Computed values

When TiRhPtCu (space group Pmmm) (at 3 GPa) is calculated with HISS, the volume is 13.5 Å3/atom.

We ran r2SCAN meta-GGA on AlB4N5 (space group I-4m2) (-1% biaxial strain in the (100) plane) and found that its volume is 6.6 Å3/atom.

We ran mBEEF on Sr2B2O5 (space group Immm) and found that its volume is 15.9 Å3/atom. As measured, Sr2B2O5 (P21/c) has a volume of 13.66 Å³/atom (295 K, diffraction).

When In5AlN3As3 (space group P3m1) is calculated with GGA-PBEsol, the volume is 20.4 Å3/atom.

When In7P5As2 (space group I-4m2) ((100) biaxial strain, ε = +3%) is calculated with r2SCAN meta-GGA, the volume is 27.6 Å3/atom.

When Ba2ZnAl (space group Imm2) is calculated with r2SCAN meta-GGA, the volume is 32.7 Å3/atom.

We ran r2SCAN meta-GGA on Cs2InH5 (space group P4/mmm) (uniaxial strain ε = -1% along [110]) and found that its volume is 22.1 Å3/atom.

When gamma-Cu3Sn (space group Fm-3m) (pressurized to 12 GPa) is calculated with GGA-PBEsol, the volume is 12.9 Å3/atom. As measured, Cu3Sn (Cmcm) at ambient pressure has a volume of 14.29 Å³/atom (293 K, diffraction).

When AuAgS4 (space group P2/c) is calculated with PET-OMat-S (machine-learned potential), the volume is 21.7 Å3/atom.

When B2 NiGa (space group Pm-3m) is calculated with GGA-PBEsol, the volume is 11.8 Å3/atom. In experiments on NiGa (Pm-3m), the volume is 12.09 Å³/atom (diffraction).

When Ni2AuAgPb4 (space group P2/m) is calculated with DFT-LDA, the volume is 20.5 Å3/atom.

When Co (space group Fm-3m) (all spins aligned parallel) is calculated with GGA-PBEsol, the volume is 10.4 Å3/atom. Experimentally, Co (Fm-3m) has a volume of 11.13 Å³/atom (291 K, diffraction).

When SnPt2S4Se2 (space group P3m1) (+0.75% biaxial strain in the (0001) plane) is calculated with rev-vdW-DF2, the volume is 20.7 Å3/atom.

We ran GAM on CuBr2 (space group I-42d) and found that its volume is 30.1 Å3/atom. In experiments on CuBr2 (C2/m), the volume is 25.58 Å³/atom (293 K, diffraction).

When CsRbOsO4 (space group I-4) is calculated with MACE-MPA-0 (machine-learned potential), the volume is 27.8 Å3/atom.

We ran MACE-MPA-0 (machine-learned potential) on CrGa (space group Pm-3m) (uniaxial strain ε = -0.8% along [111]) and found that its volume is 14.4 Å3/atom. Measurements on unstrained CrGa (R-3m) find a volume of 13.78 Å³/atom (diffraction).

We ran SG4 on AgZnNbO4 (space group I-4) ((001) biaxial strain, ε = +1.5%) and found that its volume is 16.4 Å3/atom.

We ran r2SCAN meta-GGA on Cs2CrClBr5 (space group I4mm) (antiferromagnetic order between adjacent (101) planes) (remark: doubtful: the cells may differ in a second way, such as a distortion that only some of them made, so their differences needn't come from the stated change) and found that its volume is 33.3 Å3/atom.

When Co2Pt2PdNi (space group P4mm) ((001) biaxial strain, ε = +0.75%) is calculated with GGA-PBEsol, the volume is 12.9 Å3/atom.

When Nb8Ru (space group I4/mmm) (-0.5% uniaxial strain along [100]) is calculated with GGA-PBEsol, the volume is 16.9 Å3/atom.

We ran r2SCAN meta-GGA on Mg2Pb2P3As (space group C2) and found that its volume is 27.1 Å3/atom.

When TlInB2O6 (space group R-3) ((11-20) biaxial strain, ε = -1%) is calculated with r2SCAN meta-GGA, the volume is 10.9 Å3/atom.

When Al6Si5 (space group R-3c) (pressurized to 20 GPa) is calculated with PET-OMAD-S (machine-learned potential), the volume is 15.9 Å3/atom.

When HfTiFe3Sb2 (space group Cm) (atomic ordering with Cm symmetry) is calculated with HSE06 hybrid DFT, the volume is 15.1 Å3/atom.